La3HfSb5 (P63/mcm): theory against experiment

### Lattice constant a
| source | value | notes |
|---|---|---|
| r²SCAN | 9.663 Å | calculated |
| measured | 9.577 Å | 295 K, powder X-ray diffraction |

### Debye temperature
| source | value | notes |
|---|---|---|
| r2SCAN+rVV10 | 238 K | calculated |
| measured | 232 K | calorimetric, relaxation calorimetry |

### Lattice constant c
| source | value | notes |
|---|---|---|
| r²SCAN | 6.41 Å | calculated |
| measured | 6.348 Å | 295 K, powder X-ray diffraction |